Simulation summary

lanthanum cobalt silicide LaCoSi3 (I4mm); r2SCAN meta-GGA; lattice constant a 4.168 Å; lattice constant c 9.642 Å; density 5.594 g/cm³; mean distance to the nearest neighbour 2.439 Å
ZrTa3Si4Te4 (I4mm), +1.2% biaxial strain in the (001) plane; r²SCAN+D3(BJ); lattice constant a 5.080 Å; lattice constant c 20.02 Å; density 8.081 g/cm³; mean distance to the nearest neighbour 2.695 Å; shortest distance from Zr to its first shell of neighbours 2.752 Å; longest distance from Zr to its first shell of neighbours 2.881 Å
zinc bismuth iodide ZnBiI (Cmcm); r²SCAN+D3(BJ); lattice constant a 4.782 Å; lattice constant b 20.91 Å; lattice constant c 4.294 Å; density 6.208 g/cm³; mean distance to the nearest neighbour 2.683 Å; shortest distance from Zn to its first shell of neighbours 2.677 Å
Sr2SnPbSi (Pm), +1.2% biaxial strain in the (010) plane; r2SCAN meta-GGA; lattice constant a 4.224 Å; lattice constant b 4.732 Å; lattice constant c 8.249 Å; density 5.509 g/cm³; mean distance to the nearest neighbour 2.983 Å; shortest distance from Pb to its first shell of neighbours 2.717 Å
RbBrF6 (R-3m); r2SCAN meta-GGA; lattice constant a 7.761 Å; lattice constant c 7.574 Å; density 3.522 g/cm³; mean distance to the nearest neighbour 2.016 Å
rhombohedral LaAlO3, uniaxial [0001] strain of -0.8%; r2SCAN meta-GGA; lattice constant a 5.377 Å; lattice constant c 13.01 Å; density 6.545 g/cm³; mean distance to the nearest neighbour 2.025 Å; shortest distance from O to its first shell of neighbours 1.900 Å; longest distance from O to its first shell of neighbours 1.900 Å [lab value: unstrained LaAlO3 (perovskite, R-3c): a = 3.78 Å; unstrained LaAlO3 (rhombohedral perovskite, R-3c): density 6.51 g/cm³]
Ga3AlP2Sb2 (Cmm2), uniaxial [001] strain of +1.5%; HSE06 hybrid DFT; lattice constant a 8.158 Å; lattice constant b 8.162 Å; lattice constant c 5.913 Å; density 4.569 g/cm³; mean distance to the nearest neighbour 2.474 Å; shortest distance from P to its first shell of neighbours 2.423 Å
intermetallic MnGaAl (P42/mmc); DFT (PBEsol); lattice constant a 4.202 Å; lattice constant c 5.234 Å; density 5.449 g/cm³; mean distance to the nearest neighbour 2.475 Å
intermetallic SrCaAgBi (F-43m); r2SCAN meta-GGA; lattice constant a 7.841 Å; density 6.124 g/cm³; mean distance to the nearest neighbour 3.395 Å
ordered Hf0.5Zr0.5O2 (I-4m2), biaxially strained by +0.75% in the (001) plane; r2SCAN meta-GGA; lattice constant a 4.026 Å; lattice constant c 10.50 Å; density 6.512 g/cm³; mean distance to the nearest neighbour 2.073 Å; shortest distance from O to its first shell of neighbours 2.067 Å; longest distance from O to its first shell of neighbours 2.154 Å
ordered GaTe0.25S0.75 (P3m1); r²SCAN+D3(BJ); lattice constant a 3.711 Å; lattice constant c 15.87 Å; density 4.409 g/cm³; mean distance to the nearest neighbour 2.399 Å; shortest distance from Ga to its first shell of neighbours 2.364 Å; longest distance from Ga to its first shell of neighbours 2.569 Å
Sn2GeSTe2 (P3m1), under an applied pressure of 4 GPa; r2SCAN meta-GGA; lattice constant a 4.177 Å; lattice constant c 10.37 Å; density 6.329 g/cm³; mean distance to the nearest neighbour 2.851 Å; shortest distance from S to its first shell of neighbours 2.738 Å; longest distance from S to its first shell of neighbours 2.901 Å
niobium sulfide NbS (P-6m2); r2SCAN meta-GGA; lattice constant a 3.300 Å; lattice constant c 3.314 Å; density 6.638 g/cm³; mean distance to the nearest neighbour 2.525 Å [lab value: a = 3.32, c = 3.23 Å (WC type, S-poor, in equilibrium with Nb, X-ray powder diffraction)]
ZnGa2SeSTe2 (P1), -1% biaxial strain in the (100) plane; r2SCAN meta-GGA; lattice constant a 5.725 Å; lattice constant b 5.738 Å; lattice constant c 6.795 Å; density 5.145 g/cm³; mean distance to the nearest neighbour 2.420 Å; shortest distance from S to its first shell of neighbours 2.307 Å
cesium silver bromide CsAgBr2 (P4/nmm); r2SCAN meta-GGA; lattice constant a 5.305 Å; lattice constant c 10.25 Å; density 4.613 g/cm³; mean distance to the nearest neighbour 2.933 Å
Be2Sn2PAs3 (C2), biaxially strained by +1.5% in the (001) plane; HSE06 hybrid DFT; lattice constant a 12.63 Å; lattice constant b 5.633 Å; lattice constant c 5.508 Å; density 4.841 g/cm³; mean distance to the nearest neighbour 2.323 Å; shortest distance from Be to its first shell of neighbours 2.215 Å
Cu2HgGeSe2Te2 (Fmm2), biaxially strained by -0.8% in the (010) plane; r2SCAN meta-GGA; lattice constant a 8.410 Å; lattice constant b 8.567 Å; lattice constant c 11.40 Å; density 6.579 g/cm³; mean distance to the nearest neighbour 2.496 Å; shortest distance from Te to its first shell of neighbours 2.544 Å
Ru2Al3 (I4/mmm); r2SCAN meta-GGA; lattice constant a 3.078 Å; lattice constant c 14.27 Å; density 6.954 g/cm³; mean distance to the nearest neighbour 2.540 Å
cubic perovskite RbZnF3 (Pm-3m); r2SCAN meta-GGA; lattice constant a 4.112 Å; density 4.964 g/cm³; mean distance to the nearest neighbour 2.226 Å; mean distance from Rb to its 12 nearest neighbours 2.908 Å [lab value: a = 4.122 Å]
Lu2BiAsO8 (C2); r2SCAN meta-GGA; lattice constant a 7.205 Å; lattice constant b 11.04 Å; lattice constant c 5.066 Å; density 8.734 g/cm³; mean distance to the nearest neighbour 1.922 Å; β of the conventional cell 134.0 °
ordered Ir3Si0.5Ge0.5 (I-42m), uniaxial [001] strain of +0.75%; r2SCAN meta-GGA; lattice constant a 5.251 Å; lattice constant c 8.141 Å; density 18.55 g/cm³; mean distance to the nearest neighbour 2.485 Å; shortest distance from Si to its first shell of neighbours 2.429 Å; longest distance from Si to its first shell of neighbours 2.626 Å
GaScIn2N4 (Cm), +1% biaxial strain in the (100) plane; HSE06 hybrid DFT; lattice constant a 10.48 Å; lattice constant b 3.227 Å; lattice constant c 5.581 Å; density 7.155 g/cm³; mean distance to the nearest neighbour 2.205 Å; shortest distance from N to its first shell of neighbours 2.152 Å
ordered Cd0.2Zn0.8S (R3m); r2SCAN meta-GGA; lattice constant a 3.865 Å; lattice constant c 47.88 Å; density 4.296 g/cm³; mean distance to the nearest neighbour 2.348 Å
GdScO3 (Pnma), +3% uniaxial strain along [100]; DFT (PBEsol); lattice constant a 5.887 Å; lattice constant b 7.815 Å; lattice constant c 5.400 Å; density 6.690 g/cm³; mean distance to the nearest neighbour 2.118 Å; shortest distance from Sc to its first shell of neighbours 2.087 Å [lab value: GdScO3 (Pnma): a = 5.742, b = 7.926, c = 5.482 Å (diffraction, on the paper's own axes); unstrained GdScO3 (perovskite, Pnma): density 6.638 g/cm³ (from unit-cell volume)]